Compound; Space group; System; Functional; Result; lab value
CaAl₂O(BO₃)₂; R3̄c; -; r2SCAN shifted to the HSE06 gap; "n(E ⊥ c) at 589 nm 1.56; refractive index at 589 nm for light polarized along c 1.51"; -
La₃CuZn₂; P4/mmm; -; r2SCAN; net spin moment 0.00 μB per atom; -
SrTiGe₃; P6₃/mmc; -; r2SCAN; g(EF) 0.45 per eV per atom; -
Sr₃NiOs₂O₉; P3̄m1; -; r2SCAN+U; "energy above the convex hull 0.0 meV atom⁻¹; ρ 7.62 g/cm3; formation energy per atom including spin-orbit coupling -2.174 eV atom⁻¹"; -
LiTlMnBr6; P312; -; HSE06; size of the largest magnetic moment inside any manganese atomic sphere 4.53 Bohr magnetons; -
Y₆Pt₂In; Immm; -; r2SCAN; "real part of the dielectric constant at a wavelength of 633 nm -4.1; imaginary part of the dielectric function at 633 nm 16"; -
VWCr₁₄; Cmmm; -; r2SCAN; "density of states at the Fermi level with spin-orbit coupling 0.22 per eV per atom; SOC-corrected cohesive energy 3.78 eV atom⁻¹"; -
Bi₂S₆O₂₁; P1̄; -; r2SCAN; "elastic modulus c44 25.2 GPa; elastic modulus c55 17.6 GPa; elastic modulus c66 16.8 GPa; elastic modulus c14 -1.2 GPa; elastic modulus c15 -7.2 GPa; elastic modulus c16 2.0 GPa"; -
CoGe(BO₃)₂; R3̄; -; r2SCAN+U shifted to the HSE06 gap; "n∞ 1.82; ε_inf 3.31; real refractive index (589 nm) 1.84; double refraction at long wavelengths 0.078; Δn at 589 nm 0.081; Abbe number 59"; -
Ag₂GeS₃; P2₁/c; -; r2SCAN; "electron occupation of the 4d subshell per silver atom 9.8; DOS-weighted average of E − E_VBM over occupied Ag 4d states -3.12 eV; electron occupation of the 4s subshell per germanium atom 1.2; DOS-weighted average of E − E_VBM over occupied Ge 4s states -10.39 eV; electron occupation of the 4p subshell per germanium atom 2.2; electron occupation of the 3p subshell per sulfur atom 4.7"; -
KBaNbS4; Pnma; -; HSE06; "computed smallest direct band-gap energy Eg,dir 2.97 eV; bandgap calculated with spin–orbit coupling (SOC) 2.97 eV"; -
BiMgSe₂I; C2/m; -; r2SCAN+rVV10 shifted to the HSE06 gap; "n(589 nm) at 36° from c 3.00; index of refraction at 589 nm along a principal axis tilted 38° from a 3.40; refractive index along the b axis at 589 nm 3.41"; -
Sr₄LaTe₅; I4/mmm; -; r2SCAN+rVV10; "real part of the dielectric constant at a wavelength of 633 nm 4.9; imaginary part of the dielectric function at 633 nm 0.48"; -
SiNF; Pmn2₁; -; r2SCAN+rVV10; bulk modulus K 82 GPa; -
Cs₅NpO₅; C2/m; Np-237 Moessbauer spectrometry; r2SCAN; neptunium isomer shift referenced to NpAl₂ -58 mm/s; -
Rb₅SI₂Br; Cmcm; -; r2SCAN+rVV10; "energy above the convex hull 44 meV atom⁻¹; E_coh per atom 2.86 eV atom⁻¹; ρ 3.39 g/cm3; formation energy per atom including spin-orbit coupling -1.559 eV atom⁻¹"; -
Na₃LiZnRuO₆; C2; -; r2SCAN; ⟨μ_spin(Ru)⟩ including induced moments 2 Bohr magnetons; -
BaEu(OH)₂Cl₂; P3m1; -; r2SCAN; "⟨q_Bader⟩(Ba) 1.60 e; ⟨q_Bader⟩(Eu) 1.62 e; ⟨q_Bader⟩(O) -1.34 e; ⟨q_Bader⟩(H) 0.55 e; ⟨q_Bader⟩(Cl) -0.82 e"; -
Y₂FeSi₂; C2/m; -; r2SCAN; "mean Bader atomic volume of yttrium 16.2 Å^3; mean Bader atomic volume of iron 16.5 Å^3; mean Bader atomic volume of silicon 24.2 Å^3"; -
EuTmCuS₃; Cmcm; -; r2SCAN; "nearest-neighbour bond length d(Cu–S) 2.31 Å; nearest-neighbour bond length d(Tm–S) 2.70 Å; nearest-neighbour bond length d(Eu–S) 2.93 Å"; -
Cu₆AuGe; P6̄m2; -; r2SCAN; "Drude plasma frequency 5.94 eV; vF,rms 7.55 ×10⁵ m/s; electrical resistivity times electron MFP 11.4 ×10⁻¹⁶ Ω m²; minimum plasma energy ħω_p 5.41 eV; plasma frequency along the direction where it is highest 6.87 eV; resistivity scaling figure of merit ρλ for the best axis 8.68 ×10⁻¹⁶ Ω m²"; -
CoNb₂(P₂O₇)₃; P2₁/c; -; r2SCAN+U; average volume per atom 13.3 Å^3/atom; volume 13.07 Å³/atom (diffraction)
Mg₂Pt₉Zn; P4/mmm; -; r2SCAN; "wavelength of the dip in reflectivity 610 nm; minimum reflectance of the dip 62 %"; -
CoIn₆Bi₂; P6̄2m; -; r2SCAN+rVV10; net spin moment 0.00 μB per atom; -